With an optimally tuned hybrid (PBE-based), we obtain for elpasolite Cs2NaScF6 a tuned fraction of short-range exact exchange of 42.6 % and a ⟨r²⟩ − ⟨r⟩² of the Wannier function used for tuning of 1.14 Å².
With r2SCAN, we obtain for NiPdF4 (space group P21/c) a bulk modulus B_0 of 128 GPa.
Calculations on K3Au3Sb2 (space group R-3m) with PBE yield a cell volume per atom of 31.8 Å³ per atom. As measured, it has a volume of 29.83 Å³/atom (diffraction).
With r2SCAN, we obtain for D019 Fe3Ga (space group P6_3/mmc) a max. atomic moment of 2.61 Bohr magnetons, a saturation magnetization of 1.76 T, an absolute DOS spin polarization at E_F of 22 % and an energy by which FM order is favored over the best competing order of 61 meV per magnetic atom. In experiments on Fe3Ga (Fm-3m), the ordered moment is 2.5 μB (for Fe).
Calculations on C11b Zr2Pd with r2SCAN yield a ΔH_f of -0.49 eV per atom.
Calculations on NaMgZr2F11 (space group C2/m) with r2SCAN yield a crystallographic density D_x of 3.46 g/cm³ and a cohesive energy per atom of 5.48 eV per atom.
Calculations on NaEuCl3 (space group R3c) with r2SCAN+rVV10 yield a cell volume per atom of 27.5 Å³ per atom.
Calculations on Sr2NbN3 (space group C2/c) with HSE06 yield a cell volume per atom of 17.6 Å³ per atom.
Calculations on Ta2NbB6 (space group P6/mmm) with r2SCAN yield a crystallographic density D_x of 10.48 g/cm³, an energy above the convex hull of competing phases of 42 meV atom⁻¹, a cohesive energy per atom of 7.32 eV per atom and a Fermi-level density of states of 0.34 per eV per atom.
With PBE force theorem, mean field, we obtain for LiVF3 (space group R3c) (transition: Curie) a Curie temperature T_C in the mean-field approximation (force theorem) of 17 K.
Calculations on KCo3O6 (space group C2/m) with r2SCAN yield a cell volume per atom of 12.9 Å³ per atom.
With r2SCAN+U, we obtain for LiCuFeF6 (space group P2) a net magnetization of 0.44 μB per atom.
Calculations on RbGd2F7 (space group P4/mbm) with PBE yield a cell volume per atom of 17.7 Å³ per atom.
Calculations on MnNiSn (space group F-43m) with r2SCAN+rVV10 yield a net magnetization of 1.23 μB per atom.
With r2SCAN+U, we obtain for RaMnO2 (space group C2/c) a cell volume per atom of 18.2 Å³ per atom.
With r2SCAN+U+rVV10, we obtain for Rb4Cr3Cl10 (space group P-1) a cell volume per atom of 27.2 Å³ per atom.
Calculations on RbBeAs (space group C2/m) with r2SCAN+rVV10 yield a ΔH_f of -0.56 eV per atom.
Calculations on LiLuSi2N4 (space group Pc) with HSE06 yield a computed E_g^dir of 5.15 eV.
With r2SCAN, we obtain for BaMg2(PO4)2 (space group P321) a ΔH_f of -2.94 eV per atom.
Calculations on HgIF (space group P4/nmm) with r2SCAN+D3 yield a ΔH_f of -0.90 eV per atom.
Calculations on CsLi3Hg2S4 (space group Cmme) with r2SCAN+rVV10 yield a cell volume per atom of 24.3 Å³ per atom.
Calculations on Cs3OI (space group P6_3/mmc) with PBE yield a net magnetization of 0.00 μB per atom.
With r2SCAN+rVV10, we obtain for CsAg2BaTe4 (space group I4mm) (no spin) a cell volume per atom of 33.1 Å³ per atom.
Calculations on Sr4Fe3SnO12 (space group R-3) with r2SCAN+U yield a max. atomic moment of 3.47 Bohr magnetons, a saturation magnetization of 0.59 T, an absolute DOS spin polarization at E_F of 100 % and an energy by which FM order is favored over the best competing order of 48 meV per magnetic atom.